Computed values

compound  space group  case  experiment  method  remark  result
rocksalt tin telluride  -  neutral Li interstitial, 32-atom cell, Sn-rich  -  DFT-PBE  doubtful  formation energy -0.5 eV
ordered Ta₀.₅Nb₀.₅Te₄  P422  (100) facet, 19.4 Å film  -  DFT (r2SCAN)  -  surface energy 0.1 J/m²
BiSbSeTe2  P2/m  sheet, 3 layers  -  DFT (r2SCAN)  -  mean electron effective mass 0.10 electron masses
θ-tantalum nitride  P6̄m2  neutral N vacancy, 36-atom cell, N-rich  -  PET-MAD-S 1.6 (machine-learned potential)  -  formation energy 3.4 eV
Cs₂TiCl₃Br₃  R3m  (112̄0) facet, 14.8 Å film  -  PET-OMat-S (machine-learned potential)  -  surface energy 0.1 J/m²
ilmenite nickel titanate  -  -  volume 10.08 Å³/atom (diffraction)  MACE-MPA-0 (machine-learned potential)  -  volume 10 Å³ per atom
W₂CoB₂  Immm  (100) facet, 4.7 Å film  -  DFT-PBEsol  -  mean distance to the nearest neighbour 2.047 Å; distance between the film's outermost nuclei 3.085 Å; shortest distance between two atoms 1.814 Å
InScO₃  C2/m  (001) facet, 13.3 Å film  -  DFT-PBE  -  mean distance to the nearest neighbour 2.100 Å; distance between the film's outermost nuclei 11.09 Å; shortest distance between two atoms 2.000 Å
ordered Sc₀.₆Al₀.₄N  C2/m  (110) facet, 11.6 Å film  -  SevenNet-0+D3(BJ) (machine-learned potential)  -  surface energy 2.8 J/m²
Sb₂Se₂Te  R3m  freestanding sheet, 2 layers  -  DFT-PBE  doubtful: it includes the strain energy of another functional's geometry  cleavage energy 0.0 J/m²
GeO₂ (germanium dioxide)  P6₄22  -  GeO2 (phase not stated): formation enthalpy -580 kJ/mol (298 K)  DFT (r2SCAN)  doubtful: it includes the strain energy of another functional's geometry  formation energy -1.7 eV per atom
InGaPSb  R3m  (112̄0) facet, 6.3 Å film  -  PBE+D3(BJ)  doubtful: the gap is so narrow that the bands may be crossed or inverted  calculated band gap 0.1 eV